DFT results

compound  space group  functional  modulus of elasticity in shear [GPa]  Young modulus [GPa]  expt.
intermetallic Sr₂PdZn  Amm2, No. 38  r2SCAN  17  42  -
Sc2Ni2Ge3  Cmcm  r2SCAN  77  192  -
intermetallic Sr₂Pt₂Cu  Immm, No. 71  r2SCAN  33  87  -
Chevrel-phase YMo₆Se₈  -  r2SCAN  39  100  -
β-Mn2V2O7  C2/m  r2SCAN+U+rVV10  35  95  -
Y2Ru2Si  C2/c  r2SCAN  28  79  -
hafnium titanium silicide (Hf₂Ti₃Si₄)  P2₁/c, No. 14  r2SCAN  111  269  -
intermetallic WRu₃  P6₃/mmc, No. 194  r2SCAN  176  449  -
BaSiO₃  P1̄, No. 2  r2SCAN  25  66  -
lithium technetium fluoride (Li₂TcF₆)  P4₂/mnm, No. 136  r2SCAN+rVV10  29  74  -
YZnAsO  P4/nmm  r2SCAN+rVV10  43  110  -
orthorhombic SrGe₂  -  r2SCAN  22  55  -
L12 ScAl3  Pm-3m  r2SCAN  80  186  shear modulus 68 GPa (L1_2, 298 K), Young's modulus 166 GPa (295 K)
Sc15OsMo8O48  Fmm2  r2SCAN  88  230  -
inverse perovskite Ca₃PbO  -  r2SCAN  50  117  -
HoY₃Fe₄Ge₈O₂₈  P1, No. 1  r2SCAN+U  38  103  -
intermetallic La₃Co  Pnma, No. 62  PBEsol  14  39  -
intermetallic MgPd₂  Pnma, No. 62  r2SCAN  44  119  -
Ti2N  Cmcm  PBEsol  74  192  -
Cs2Zr3Te6  C2/m  r2SCAN  16  41  -
intermetallic CoRu₃In  Cm, No. 8  r2SCAN  58  158  -
intermetallic ScCuPb  P6₃mc, No. 186  r2SCAN  52  129  -
intermetallic NaNi₂Al₉  P6/mmm, No. 191  r2SCAN  60  146  -
silver chromium telluride (AgCr₂Te₄)  Fd3̄m, No. 227  r2SCAN  13  36  -